Calculated properties

Crystal	System	Theory	Calculated band gap [eV]	experiment
wurtzite cadmium telluride	+1% uniaxial strain along [0001]	optB88-vdW	0.44	CdTe (P63mc): band gap = 1.47 eV (film, UV-Vis absorption)